Simulation summary

Compound, Space group, System, Theory, Remark, Result, expt.
Hg7Cu, I4/mmm, -, PBEsol, -, theoretical density 14.43 g cm⁻³; ⟨dNN⟩ 3.018 Å; lattice parameter a 4.312 Å; c lattice constant 18.16 Å; mean Hg-site bond distance (CN = 12) 3.117 Å, -
Cd4Zn2S3Te3, Cm, "(001) biaxial strain, ε = -0.5%", HSE06, -, calculated VBM–CBM gap 1.01 eV, -
ScF3, Pm-3m, -2% uniaxial strain along [110], PBEsol, -, theoretical density 2.606 g cm⁻³; ⟨dNN⟩ 2.010 Å; distance from scandium to the closest atom in its first coordination shell 2.009 Å; distance from scandium to the furthest atom in its first coordination sphere 2.014 Å; average transverse strain 0.780 %, unstrained ScF3 (Pm-3m): density 2.5 g/cm³
HfMoTa2Si4, Pmmm, -, vdW-DF-cx, doubtful: it includes the strain energy of another functional's geometry, E_form -0.26 eV per atom, -
C6Cl2N2S4, P2_1/c, at a pressure of 2 GPa, r2SCAN+D3(BJ), -, volume 15.0 Å^3/atom, "C6Cl2N2S4 (P21/c) at ambient pressure: volume 16.90 Å³/atom (293 K, diffraction)"
CdSr2O3, C2/m, -, PBEsol, -, static εr 21.6, -
Pb4SnSe3Te2, R3m, "(11-20) biaxial strain, ε = +1.5%", mBEEF, "doubtful: the cells may differ in a second way, such as a distortion that only some of them made, so their differences needn't come from the stated change", calculated VBM–CBM gap 0.72 eV, -
NiAg7, I4/mmm, -, MACE-MPA-0 (machine-learned potential), -, volume 17.1 Å^3/atom, -
Au6Sn5, C2/c, -, PBEsol, -, volume 22.1 Å^3/atom, -
MgPb3S4, C2/m, "(001) biaxial strain, ε = +2%", LDA, -, effective mass of electrons 0.26 mₑ, -
Zr3S4Te2, P3m1, -, vdW-DF2, -, DOS near EF (about ±0.2 eV) 0.257 states/eV per atom, -
Sc4BAs2, I4/mmm, -, SCAN+rVV10, -, volume 19.5 Å^3/atom, -
Sr2PdGa3, P6_3/mmc, -, PET-MAD-S 1.6 (machine-learned potential), -, volume 21.9 Å^3/atom, -
CoSi2 (cobalt disilicide), P6/mmm, -, PET-OMat-S (machine-learned potential), -, E_form 0.31 eV per atom, CoSi2 (Fm-3m): formation enthalpy -24.6 kcal/mol (298 K)
Ti2Se3, P2_1/m, -, MACE-MPA-0 (machine-learned potential), -, volume 20.8 Å^3/atom, -
LaCoGe, P4/nmm, "(001) biaxial strain, ε = -0.75%", SevenNet-l3i5 (machine-learned potential), -, volume 20.7 Å^3/atom, unstrained LaCoGe (P4/nmm): volume 20.60 Å³/atom (diffraction)
MgZnC, P42/mmc, -, PET-OMat-S (machine-learned potential), -, energy relative to the ordered F-43m structure 76.17 meV atom⁻¹, -
SrLa2Se2F4, I4/mmm, lattice fixed to that of SrLa2S2F4, r2SCAN, -, bulk modulus B0 108 GPa, -
Ti3Si4C7, R3m, -, SevenNet-0 (machine-learned potential), -, E_form -0.25 eV per atom, -
SiC2N4, Pn-3m, -, WC, -, E_form -0.18 eV per atom, -
B19 VPt, Pmma, +1.2% uniaxial strain along [100], TM, -, mean Fermi speed 3.131 10⁵ m/s; energy relative to the unstrained structure 2.689 meV atom⁻¹; axial stress under uniaxial loading (tensile positive) 4.958 GPa, -
Ca2Pt4AgSb3, P-4m2, -, HISS+SOC, -, calculated VBM–CBM gap 0.00 eV, -
Ga3AlPAs3, Pmm2, -, r2SCAN+SOC, -, E_form -0.52 eV per atom, -
TiCr2S6, C2/m, under uniaxial strain of +0.75% in the [010] direction, r2SCAN+rVV10, -, volume 17.9 Å^3/atom, -
B2 ScRh, -, -, LAK, -, reflectance at 589 nm 54.21 %; optical constant n at 589 nm 1.589; extinction coefficient at 589 nm 2.679; optical constant n at 193 nm 0.998; extinction coefficient at 193 nm 2.654, -
C11H7AuIN, P-1, at a pressure of 2 GPa, HSE06+D3(BJ), -, calculated Eg (direct) 3.228 eV, -
Nb2Co2SiGe, P-4m2, "uniaxial strain ∥ [001]: +2.4%, transverse dimensions constant", PBEsol, -, directional harmonic mean hole mass ⟨1/mh*⟩⁻¹ 0.569 mₑ; energy relative to the unstrained structure 8.726 meV atom⁻¹; axial stress under uniaxial loading (tensile positive) 7.781 GPa, -
TaNbV2O6, R3, -, PBEsol+DMFT, -, max. long-lived d moment (PM state) 2.133 μ_B; largest unscreened (instantaneous) d-shell local moment 2.455 μ_B, -
KBaBi, F-43m, -, PET-MAD-S 1.6+D3(BJ) (machine-learned potential), -, bulk modulus B0 19 GPa, -
CdRhTe, F-43m, -, LDA, -, DOS near EF (about ±0.2 eV) 0.581 states/eV per atom; mean Fermi speed 5.328 10⁵ m/s, -
Ge3Si2C, Cm, "(001) biaxial strain, ε = +1%", GFN1-xTB (tight binding), -, volume 19.0 Å^3/atom, -
MoWAl10, P312, -, r2SCAN, -, DOS near EF (about ±0.4 eV) 0.177 states/eV per atom; polycrystalline shear modulus in the Voigt-Reuss-Hill approximation 108.1 GPa; E_VRH 256.6 GPa; elastic constant C11 264.2 GPa; elastic constant C12 71.93 GPa; elastic constant C13 62.91 GPa, -